Computed values

tetragonal TiRh4Al5 in P4/mmm, #123 ((001) biaxial strain, ε = -2.25%) was studied in WC, where its N(E) within ~0.2 eV of E_F equals 0.315 states/eV per atom. Within v2-sregTM, tetragonal Sc3Rh2Pt in P4/mmm, #123 (remark: doubtful: the k-mesh, or the interpolation on it, may be too coarse) is found to have a N(E) within ~0.2 eV of E_F of 0.461 states/eV per atom. rhombohedral TiBi2FeO6 in R3, #146 was studied in GGA-PBEsol, where its N(E) within ~0.2 eV of E_F equals 0.451 states/eV per atom, its spin polarization near E_F equals -99.77 %, its Voigt–Reuss–Hill shear modulus equals 28.15 GPa, its isotropic Young's modulus in the Voigt–Reuss–Hill (VRH) scheme equals 77.61 GPa, its second-order elastic constant C11 equals 189.7 GPa and its second-order elastic constant C12 equals 121.9 GPa. orthorhombic NbMo2Pt2Al4 in C222, #21 (at a pressure of 4 GPa) was studied in GGA-PBEsol, where its N(E) within ~0.2 eV of E_F equals 0.793 states/eV per atom. tetragonal CrAu4Mg3 in I4/mmm, #139 was studied in r²SCAN (remark: not the ground state), where its N(E) within ~0.2 eV of E_F equals 0.356 states/eV per atom, its spin polarization near E_F equals 13.68 % and its largest on-site spin moment equals 3.908 μ_B. tetragonal CaPtGa6 in P4/mmm, #123 (+1% biaxial strain parallel to (001), zero out-of-plane strain) was studied in GGA-PBEsol, where its N(E) within ~0.2 eV of E_F equals 0.288 states/eV per atom, its strain-induced change in total energy equals 1.687 meV atom⁻¹ and its average in-plane stress (tensile positive) equals 1.543 GPa. Within vdW-DF-C09, orthorhombic LaCdAg3Si2 in Amm2, #38 (remark: doubtful: the k-mesh, or the interpolation on it, may be too coarse) is found to have a N(E) within ~0.2 eV of E_F of 0.329 states/eV per atom. HfTi4W5 in P4/mmm was studied in DFT-LDA, where its N(E) within ~0.2 eV of E_F equals 1.443 states/eV per atom. Within r²SCAN, orthorhombic BaSrNi2Zn2Ge4 in C222, #21 is found to have a N(E) within ~0.2 eV of E_F of 0.471 states/eV per atom. Au3Cu in Pm-3m (+1% biaxial strain in the (111) plane) was studied in TM (remark: doubtful), where its N(E) within ~0.2 eV of E_F equals 0.315 states/eV per atom and its mean Fermi velocity ⟨v_F⟩ equals 8.765 10⁵ m/s. Within HSE12s, IrPt2Cu3 in Pmmm is found to have a N(E) within ~0.2 eV of E_F of 0.424 states/eV per atom. Within GGA-PBEsol, Sc3SiS2 in Immm (+0.5% biaxial strain in the (001) plane) is found to have a N(E) within ~0.2 eV of E_F of 0.311 states/eV per atom, a strain-induced change in total energy of 0.551 meV atom⁻¹ and an average in-plane stress (tensile positive) of 0.975 GPa. orthorhombic molybdenum diarsenide in Cmc2_1, #36 ((001) biaxial strain, ε = -2%) was studied in GGA-PBEsol, where its N(E) within ~0.2 eV of E_F equals 0.196 states/eV per atom, its strain-induced change in total energy equals 13.04 meV atom⁻¹ and its average in-plane stress (tensile positive) equals -6.285 GPa. Within GGA-PBEsol, cubic Rh3Co in Pm-3m, #221 (uniaxial strain ∥ [110]: +0.75%) is found to have a N(E) within ~0.2 eV of E_F of 1.519 states/eV per atom, a mean Fermi velocity ⟨v_F⟩ of 3.347 10⁵ m/s, a spin polarization near E_F of 1.33 %, a largest on-site spin moment of 1.793 μ_B, a magnetocrystalline anisotropy K per atom (K > 0 for an easy axis) of 0.000 meV atom⁻¹ and a magnetocrystalline anisotropy energy density (positive for an easy axis) of 0.001 MJ/m³. Within HSE, cubic MgIrRhAl in F-43m, #216 (+3% biaxial strain parallel to (001), zero out-of-plane strain) is found to have a N(E) within ~0.2 eV of E_F of 0.219 states/eV per atom and a mean Fermi velocity ⟨v_F⟩ of 11.15 10⁵ m/s. tetragonal LaIr2SnSi in I4mm, #107 (lattice parameters set to LaIr2GeSi values) was studied in rMS-RPBEl, where its N(E) within ~0.2 eV of E_F equals 0.367 states/eV per atom. orthorhombic ScNi2Pt2Au in Imm2, #44 ((001) biaxial strain, ε = +1.6%) was studied in r2SCAN+rVV10, where its N(E) within ~0.2 eV of E_F equals 0.734 states/eV per atom, its strain-induced change in total energy equals 6.481 meV atom⁻¹ and its average in-plane stress (tensile positive) equals 4.346 GPa. hexagonal LuZn2 in P6/mmm, #191 was studied in HSE, where its N(E) within ~0.2 eV of E_F equals 0.487 states/eV per atom and its mean Fermi velocity ⟨v_F⟩ equals 7.075 10⁵ m/s. Within GGA-PBEsol, Al4N3P in R3m (on the lattice of Ga4N3P) is found to have a N(E) within ~0.2 eV of E_F of 0.097 states/eV per atom. Within GGA-PBEsol, trigonal PtCoNi in P3m1, #156 is found to have a N(E) within ~0.2 eV of E_F of 1.110 states/eV per atom, a spin polarization near E_F of -65.53 % and a largest on-site spin moment of 1.911 μ_B. cubic V4RhPt in F-43m, #216 ((001) biaxial strain, ε = +1.2%) was studied in r²SCAN, where its N(E) within ~0.2 eV of E_F equals 0.836 states/eV per atom, its strain-induced change in total energy equals 3.164 meV atom⁻¹ and its average in-plane stress (tensile positive) equals 3.242 GPa. cubic Ti3Sn in Pm-3m, #221 ([110], [001] shear strain component = +2.25%) was studied in GGA-PBEsol, where its N(E) within ~0.2 eV of E_F equals 1.463 states/eV per atom, its strain-induced change in total energy equals 2.565 meV atom⁻¹ and its shear stress σ_s equals 2.082 GPa. hexagonal hafnium monosilicide in P6_3/mmc, #194 was studied in DFT-LDA, where its N(E) within ~0.2 eV of E_F equals 0.175 states/eV per atom, its mean Fermi velocity ⟨v_F⟩ equals 4.394 10⁵ m/s and its structural energy difference relative to the Pnma form equals 781.7 meV atom⁻¹. Within SCAN, tetragonal Hf2Si3C5 in I-4m2, #119 is found to have a N(E) within ~0.2 eV of E_F of 0.049 states/eV per atom. Within TPSS, trigonal CoMn in P3m1, #156 ((10-10) biaxial strain, ε = +2.4%) is found to have a N(E) within ~0.2 eV of E_F of 1.139 states/eV per atom, a mean Fermi velocity ⟨v_F⟩ of 2.750 10⁵ m/s, a spin polarization near E_F of -18.65 % and a largest on-site spin moment of 1.610 μ_B. Within WC, rhombohedral BaZrNi2Sb2 in R3m, #160 is found to have a N(E) within ~0.2 eV of E_F of 0.358 states/eV per atom. monoclinic ordered Ta0.2Nb0.8Ru in P2/m, #10 (+2.4% [001] uniaxial strain, lateral dimensions fixed) was studied in GGA-PBEsol, where its N(E) within ~0.2 eV of E_F equals 0.671 states/eV per atom and its uniaxial stress (tension positive) equals 8.643 GPa. Within DFT-LDA, rock-salt neptunium monotelluride is found to have a N(E) within ~0.2 eV of E_F of 4.515 states/eV per atom, a mean Fermi velocity ⟨v_F⟩ of 0.766 10⁵ m/s, a spin polarization near E_F of 88.95 %, a Voigt–Reuss–Hill shear modulus of 31.69 GPa, an isotropic Young's modulus in the Voigt–Reuss–Hill (VRH) scheme of 83.20 GPa and a second-order elastic constant C11 of 219.8 GPa. Within optB88-vdW, rhombohedral nickel monoaluminide in R-3m, #166 is found to have a N(E) within ~0.2 eV of E_F of 0.386 states/eV per atom, a mean Fermi velocity ⟨v_F⟩ of 6.510 10⁵ m/s, a Voigt–Reuss–Hill shear modulus of 57.12 GPa, an isotropic Young's modulus in the Voigt–Reuss–Hill (VRH) scheme of 151.0 GPa, a second-order elastic constant C11 of 206.6 GPa and a second-order elastic constant C12 of 99.54 GPa. In experiments on NiAl (Pm-3m), the shear modulus is 70 GPa (single crystal, aggregate average of measured single-crystal constants). In experiments on NiAl (Pm-3m), the Young's modulus is 190 GPa. CsCl-type PdIn ((111) biaxial strain, ε = +1.5%) was studied in LAK, where its N(E) within ~0.2 eV of E_F equals 0.338 states/eV per atom, its mean Fermi velocity ⟨v_F⟩ equals 10.61 10⁵ m/s and its average in-plane stress (tensile positive) equals 2.334 GPa. Within SOGGA11, tetragonal Ti8Ir in I4/mmm, #139 (at a pressure of 12 GPa) is found to have a N(E) within ~0.2 eV of E_F of 1.741 states/eV per atom. Hf4CrN4 in I4/m (on the lattice of Hf4TiN4) was studied in GGA-PBEsol, where its N(E) within ~0.2 eV of E_F equals 0.286 states/eV per atom, its spin polarization near E_F equals -38.39 % and its largest on-site spin moment equals 0.368 μ_B.